Simulation summary

LiPbP (P4/nmm); GGA-PBEsol; volume: 20 Å³ per atom
chalcopyrite silver indium selenide (I-42d, #122); r²SCAN (remark: without LO-TO splitting); maximum zone-center phonon frequency (no LO-TO splitting): 207 cm⁻¹; vs measured: highest zone-centre phonon 219 cm⁻¹ (single crystal, polarised far-infrared reflectivity at room temperature)